Computed values

## Si(111) with mixed Cl/H/SiH3 termination (1/3 ML each) under +1% strain
LDA results
E_graft: -0.316 eV per site
IP: 5.07 eV
electron affinity energy: 4.67 eV

## Pd3Te2 [Cmcm]
DFT-r2SCAN results
total magnetic moment per atom: 0.0 μB/atom

## PbHg2F6 [Immm]
DFT-HSE06 results
calculated energy gap: 3.4 eV

## YRu [Pm-3m]
DFT-PBE results
density ρ: 7.99 g/cm3
energy relative to competing phases: 53 meV/atom
cohesion energy: 5.73 eV per atom
Fermi-level density of states: 0.81 per eV per atom

## silicon pyrophosphate [P63/m]
DFT-r2SCAN results
volume per atom: 12 Å3/atom
observed: SiP2O7 (P21/c): volume = 11.01 Å³/atom (diffraction)

## PTeI [P63mc]
vdW-DF3-opt2 results
volume per atom: 29 Å3/atom

## KErTe2 [R-3m]
r2SCAN+rVV10 results
density ρ: 5.59 g/cm3
energy relative to competing phases: -156 meV/atom

## YZr4AlC4 [R3m]
DFT-r2SCAN results
total magnetic moment per atom: 0.0 μB/atom

## F|Si2Ge1|H at +1% strain with 20×10¹² holes per cm²
DFT-r2SCAN results
energy-gap Stark shift: -80 meV

## ordered Cu3Ga0.5Al0.5 [P-6m2]
DFT-r2SCAN results
volume per atom: 12 Å3/atom

## PtTl2 [I4/mcm]
DFT-PBE results
formation energy: -0.1 eV per atom

## GaAlP2 [R3m], (11-20) surface
r2SCAN+rVV10 results
depth of the valence band maximum below the vacuum level in semilocal DFT: 5.74 eV
semilocal electron affinity χ = E_vac − EC: 3.96 eV

## NbIO6 [R-3]
r2SCAN+D4 results
volume per atom: 12 Å3/atom

## AlN: AlN with 1 C added, and 1 Al and 2 N removed, in charge state +1, structure 1b06cb
PBEsol results
E − E_initial: 0.78 eV

## BP:Be ([Be] = 10^19.45 cm⁻³, growth temperature 1100 °C, anion share 0.4)
HSE (25% exact exchange, 33% in cubic BN) defect energies in mass action results
log10 p (cm^-3): 19.45
base-10 logarithm of the equilibrium solubility in cm⁻³: 18.92
μ − μ_sat: 0.306 eV

## Al with 0.23% Ca, 45 nm grains and Σ5(310) boundaries
PBE saddle and defect formation energies results
Ea for metal self-diffusion in the solute-decorated GB: 0.984 eV

## 10^20.62 cm⁻³ Ga-doped Ge after growth at 900 °C in 10^−2.5 bar of hydrogen followed by an anneal at 400 °C
HSE (25% exact exchange in Si, 33% in Ge) results
acceptor level measured from the valence-band edge: 0.00983 eV

## KPt2Ga [P-3m1]
DFT-r2SCAN results
formation energy: -0.3 eV per atom

## high-pressure hexagonal lithium carbonate, ion: Li, by: vacancy, directions: 1
r2SCAN (on a learned potential's structures, which DFT didn't relax again where its forces were small, with any size correction from that potential's own relaxations) results
Li vacancy migration barrier: 0.13 eV

## barium hydride bromide [P4/nmm]
DFT-HSE06 results
calculated energy gap: 4.1 eV

## Sr2AlH4I3 [P21]
DFT-r2SCAN results
density ρ: 3.49 g/cm3
energy relative to competing phases: 33 meV/atom
cohesion energy: 3.03 eV per atom

## Y2Ni2O7 [Fd-3m]
DFT-PBEsol results
calculated minimum direct band gap: 0.71 eV

## CsTaNbS4 [Cmm2]
DFT-r2SCAN results
formation energy: -1.4 eV per atom

## SnS, doped with 10^19.7 cm⁻³ Na, grown at 500 °C with anion share 1 and 10^−4 bar of hydrogen, annealed at 350 °C
r2SCAN results
remark: hydrogen from H2 or its compound with the anion, whichever gives it the lower chemical potential; in holes, at the solubility limit
common logarithm of the doping limit per cubic centimetre: 20.48

## HgCd2F6 [P-3m1]
r2SCAN+rVV10 results
electron density-of-states effective mass: 0.42 mₑ
electron effective mass in the lightest direction: 0.41 mₑ
effective electron mass mn* in the direction of largest mass: 0.48 mₑ
splitting between the lowest and next conduction bands at the conduction band minimum: 2.88 eV
hole density-of-states effective mass: 8.07 mₑ
effective hole mass mh* along the direction of smallest mass: 2.85 mₑ

## CsZr2Sn2Te2 [I4/mmm], (001)-oriented surface, terminated at a different atomic plane
DFT-r2SCAN results
E_surf: 0.5 J/m²

## strontium metavanadate [C2/m], (20-1)-oriented surface
r2SCAN+rVV10 results
E_vac − E_VBM: 8.5 eV

## NV defect in the −1 charge state with Ge in the cap position in zinc-blende SiC (1.3% ¹³C, 3.9% ²⁹Si)
PBE (216 sites) and PyCCE results
nuclear-spin memory qubits per defect center: 0.614
free-induction decay time T2*: 0.647 µs
transverse relaxation time T2: 1.50 ms

## Hf5AlSn3 [P63/mcm]
DFT-r2SCAN results
total magnetic moment per atom: 0.0 μB/atom

## CsPb4LaF12 [C2], element: F, temperature: 800, vacancies: 0
PET-MAD corrected by r2SCAN, by classical dynamics results
log₁₀ of the MD-simulated 800 K F self-diffusivity D* (defect-free lattice, DFT-corrected machine-learning potential, may be an upper limit): -4.83 cm²/s
log F-ion conductivity (or upper bound) of the defect-free crystal at 800 K: 0.32 log₁₀ of S/cm
Ea for F diffusion (perfect lattice, DFT-corrected MLIP-MD): 0.25 eV

## BaAg4S3 [R-3c]
r2SCAN+rVV10 results
volume per atom: 24 Å3/atom

## AcRh6GaGe3 [I4mm]
DFT-r2SCAN results
volume per atom: 17 Å3/atom